DFT (r2SCAN) gives CrB4 (Pnnm) a theoretical density of 4.34 g/cm3, an energy above the convex hull of competing phases of -61 meV/atom, an E_coh of 5.92 eV atom⁻¹ and a DOS at the Fermi level of 0.07 per eV per atom. In experiments on it, the density is 4.25 g/cm³ (orthorhombic).
DFT (r2SCAN) predicts that B2HfOs (Pnma, no. 62) has a compression modulus of 268 GPa.
DFT (r2SCAN) gives the Heusler Co2MnTi (111) surface (Fm-3m, no. 225) a surface energy per unit area of 2.7 J/m².
DFT (r2SCAN) gives the La2Li3O12V4 (100) surface (Cmmm, no. 65) an E_vac − EF of 2.4 eV.
DFT (r2SCAN) predicts that famatinite (Cu3S4Sb) has an average volume per atom of 19 Å³ per atom. When Cu3S4Sb (I-42m) is measured, the volume is 19.49 Å³/atom (diffraction).
DFT (r2SCAN) predicts that Fe4Al9 (P4/mmm) has a magnetization M of 0.0 Bohr magnetons per atom.
DFT (r2SCAN) predicts that FeNi2V5 (P-4m2, no. 115) has a compression modulus of 191 GPa.
r2SCAN+U gives Li4Nb2Ni3O16Pb3 (C2/m, no. 12) an average volume per atom of 12 Å³ per atom.
DFT (r2SCAN) predicts that the (110) surface of GeI2 (Fd-3m) has a surface energy per unit area of 0.1 J/m².
DFT (r2SCAN) gives Sn29Si5 (F-43m) a theoretical density of 4.67 g/cm3 and an E_coh of 3.37 eV atom⁻¹.
r2SCAN+rVV10 gives BF6Rh (P-1, no. 2) an average volume per atom of 11 Å³ per atom.
DFT (r2SCAN) gives HfSiY2 (I4/mcm, no. 140) an average volume per atom of 27 Å³ per atom.